DFT results

[DFT (LDA)] ordered Ba₀.₅Sr₀.₅Si₂ [P2/m]: density of states within about 0.2 eV of the Fermi level = 0.280 states/eV per atom
[EDIP (force field)] 3C-silicon carbide [F-43m], (111) biaxial strain, ε = -2%: volume = 10.1 Å³ per atom; vs experiment: unstrained SiC (F-43m): volume = 10.35 Å³/atom (diffraction)
[DFT (LDA)] TiCoTe₄ [P2/m] (remark: doubtful: it includes the strain energy of another functional's geometry): formation energy = -0.34 eV per atom
[optB88-vdW] InSb (indium antimonide): volume = 36.8 Å³ per atom; vs experiment: volume = 33.85 Å³/atom (diffraction)
[DFT-PBEsol] PbGe3SSe3 [Pm]: hole mass (harmonic mean over directions) = 0.395 m_e
[MACE-MPA-0 (machine-learned potential)] ordered CuIn₀.₅Al₀.₅O₂ [P2/m]: lowest optical phonon at the zone centre (negative if imaginary) = 91.03 cm⁻¹
[DFT-PBEsol] Ga₂AlAs₃ [I-4m2]: theoretical smallest direct gap = 0.855 eV
[DFT-PBE] ordered Ga₀.₇₅Al₀.₂₅ [P-6m2]: volume = 18.4 Å³ per atom
[DFT-PBEsol] Mg₂HgSeTe₂ [P3m1]: lowest optical phonon at the zone centre (negative if imaginary) = 23.99 cm⁻¹
[CHGNet 0.3.0 (machine-learned potential)] chalcopyrite copper gallium sulfide [I-42d], (100) biaxial strain, ε∥ = +2.4%, ε⊥ = 0: energy relative to the unstrained cell = 9.561 meV/atom, mean in-plane stress, positive in tension = 3.083 GPa
[DFT-PBE] KLaO₂ [R-3m]: electron effective mass = 0.88 electron masses
[DFT-PBE] PbGeSSe [P4/mmm]: formation energy = -0.28 eV per atom
[PW91] ordered Sn₀.₅Si₀.₂₅Ge₀.₂₅Se₂, free-standing 2D crystal, +4.8% equibiaxial in-plane strain: ionization energy = 6.19 eV
[HSE06@PBE] Ta2O5 [Cmmm], at 2.5 GPa: theoretical smallest direct gap = 4.585 eV; vs experiment: Ta2O5 (Amm2) at ambient pressure: band gap = 4.0 eV (powder, diffuse reflectance)
[LAK] rock-salt manganese(II) oxide (remark: not the ground state): theoretical band gap = 0.19 eV; vs experiment: band gap = 3.6 eV (manganosite)
[SevenNet-l3i5 (machine-learned potential)] ordered Hf₀.₅Zr₀.₅W₂ [F-43m]: volume = 18.6 Å³ per atom